Simulation summary

Crystal & Symmetry & Theory & Volume [Å³ per atom] & measured \\
\hline
AuNaSe₂ & P2₁/c & DFT-PBEsol & 23.8 & volume = 23.74 Å³/atom (diffraction) \\
V₅S₄ & I4/m & DFT-PBEsol & 13.6 & volume = 14.47 Å³/atom (diffraction) \\